hexagonal AlCe₃ by r2SCANh -> cell length a 7.111 angstrom, c lattice constant 5.440 angstrom [measured: a = 7.04, c = 5.451 Å (α, hexagonal)]
monoclinic Al₂O₄Sr by PBEsol -> cell length a 5.167 angstrom, b 8.799 angstrom, c lattice constant 8.426 angstrom [measured: a = 8.444, b = 8.822, c = 5.16 Å (298 K, powder diffraction, on the paper's own axes)]
FHg (I4/mmm, no. 139) by BEEF-vdW -> cell length a 4.026 angstrom, c lattice constant 10.955 angstrom [measured: a = 3.66, c = 10.9 Å (calomel type (D3_1))]
claudetite (As₂O₃) (P2₁/c, no. 14) by r2SCAN -> cell length a 4.581 angstrom, b 13.176 angstrom, c lattice constant 6.826 angstrom, lattice parameter β 127.69 ° [measured: a = 4.546, b = 13.001 Å (X-ray diffraction, on the paper's own axes)]
pyrite CoS₂ by PBE -> cell length a 5.508 angstrom [measured: a = 5.535 Å]
BaSi2O5 (Pnma) by PBE+D3 -> cell length a 13.553 angstrom, b 7.710 angstrom, c lattice constant 4.624 angstrom [measured: a = 13.53, b = 7.69, c = 4.63 Å (diffraction, on the paper's own axes)]
B20 GeRu by vdW-DF3-opt2 -> cell length a 4.864 angstrom [measured: a = 4.85 Å (cubic)]
I₂Mo (Cmce, no. 64) by LAK -> cell length a 16.417 angstrom, b 12.919 angstrom, c lattice constant 12.917 angstrom [measured: a = 15.803, b = 12.562, c = 12.562 Å (diffraction, on the paper's own axes)]
Na₂O₃Si (Cmc2₁, no. 36) by BEEF-vdW -> cell length a 10.628 angstrom, b 6.155 angstrom, c lattice constant 4.884 angstrom [measured: a = 10.43, b = 6.02, c = 4.81 Å (diffraction, on the paper's own axes)]
B3 BeSe by vdW-DF3-opt2 -> cell length a 5.156 angstrom [measured: a = 5.139 Å (sphalerite, 298 K)]
ISbTe (C2/m, no. 12) by HSE06+D3 -> cell length a 13.403 angstrom, b 4.167 angstrom, c lattice constant 8.977 angstrom, lattice parameter β 128.61 ° [measured: a = 13.698, b = 4.229, c = 9.191 Å (monoclinic, single crystal, single-crystal XRD, on the paper's own axes)]
KS₈Sb₅ (Pc, no. 7) by r2SCAN+D3 -> cell length a 8.183 angstrom, b 19.417 angstrom, c lattice constant 12.068 angstrom, lattice parameter β 131.19 °